DFT results

Calculations on rhombohedral ZrSi5C6 [R3] with DD-r2SCANH yield a calculated energy band gap of 2.10 eV.

With DFT-HSE06, we obtain for tetragonal HfCs2Cl4Br2 [I4/mmm] a volume of 35.5 Å3/atom.

With DFT-PBEsol, we obtain for orthorhombic ordered Ga0.5Al1.5NBi [Cmm2] a volume of 19.7 Å3/atom.

Calculations on orthorhombic indium monotelluride [Fmm2] with rev-vdW-DF2 yield a volume of 36.6 Å3/atom. When InTe (Fm-3m) is measured, the volume is 29.22 Å³/atom (diffraction).

Calculations on CaYAgSSe2 [Cmcm] with DFT-PBEsol yield a polycrystalline transverse sound velocity of 2.184 km s⁻¹ and a θD^el of 258.1 K.

With SevenNet-0 (machine-learned potential), we obtain for tetragonal Zn2ZrY [P4/mmm] (remark: without LO-TO splitting) a maximum zone-center phonon frequency (no LO-TO splitting) of 131 cm⁻¹.

With DFT-r2SCAN, we obtain for monoclinic PbSi3C3Sn [Pm] (ε_biax = +2% in the (001) plane, all other strains zero) (remark: without LO-TO splitting) a maximum zone-center phonon frequency (no LO-TO splitting) of 847 cm⁻¹.

With DFT-HSE06, we obtain for tetragonal Zn2Ru2LaC [P4/mmm] a formation energy of -0.36 eV/atom.

Calculations on trigonal Ti2Hf2CN3 [P3m1] with r2SCAN+SOC yield a volume of 10.8 Å3/atom.

Calculations on monoclinic GaAl3In2As4P2 [Cm] (pressure: 2 GPa) with DFT (LDA) yield a volume of 22.6 Å3/atom.

With DFT-r2SCAN, we obtain for Na2LaBiSe3S [Pm] a formation energy of -1.45 eV/atom.

With TM, we obtain for rhombohedral InSc2N [R-3m] a volume of 17.0 Å3/atom.

Calculations on trigonal Mo2InCsO8 [P-3m1] with DFT-PBEsol yield a calculated minimum direct band gap of 4.181 eV.

Calculations on La6LuScO2 [Fm-3m] (+1% biaxial strain in the (001) plane) with WC yield a calculated energy band gap of 0.00 eV.

Calculations on tetragonal ordered GaP0.5As0.25Sb0.25 [I-4] with DFT-r2SCAN yield a polycrystalline transverse sound velocity of 3.143 km s⁻¹ and a θD^el of 365.6 K.

Calculations on monoclinic ordered Zn0.5Hg0.5Te0.5Se0.5 [Cm] with PET-MAD-S 1.6 (machine-learned potential) yield an isotropic shear modulus μ (Hill approximation) of 19.24 GPa, a Hill-averaged Young's modulus of 50.86 GPa, a ν (Hill average) of 0.322, a speed of sound (longitudinal, polycrystalline) of 3.272 km s⁻¹, a polycrystalline transverse sound velocity of 1.677 km s⁻¹ and a θD^el of 182.7 K.

With DFT-r2SCAN, we obtain for monoclinic AcLaLi4K2As4 [C2/m] a lowest zone-center optical phonon frequency (negative if imaginary) of 68.79 cm⁻¹, an orientationally averaged electronic relative permittivity εr,∞ of 7.720 and a polarization-averaged long-wavelength refractive index of 2.778.

With DFT-PBEsol, we obtain for rhombohedral SnCdNa2Cl6 [R3] a θD^el of 195.3 K.

With PET-MAD-S 1.6+D3(BJ) (machine-learned potential), we obtain for trigonal scandium sesquisulfide [P-3m1] a volume of 21.3 Å3/atom.

Calculations on tetragonal MoTi2In [P4/mmm] with WC yield a density of states within about 0.2 eV of the Fermi energy of 0.731 states/eV per atom and a ⟨vF⟩ of 3.125 10⁵ m/s.

Calculations on cubic ScGd3O [Pm-3m] (pressure: 3 GPa) with DFT-PBEsol (remark: not the ground state) yield a lowest zone-center optical phonon frequency (negative if imaginary) of 100.3 cm⁻¹.

Calculations on L12 Ni3Mn [Pm-3m] ((001) biaxial strain, ε = +0.8%) with DFT-HSE06 yield a volume of 11.6 Å3/atom. When unstrained Ni3Mn (Pm-3m) is measured, the volume is 11.60 Å³/atom (diffraction).

Calculations on trigonal GaNaS2 [P-3m1] with evGW0@r2SCAN yield a calculated minimum direct band gap of 3.533 eV.

Calculations on tetragonal ordered K0.5Li0.5MgBi [P4mm] with GW (G0W0 from r2SCAN) yield a calculated minimum direct band gap of 1.208 eV.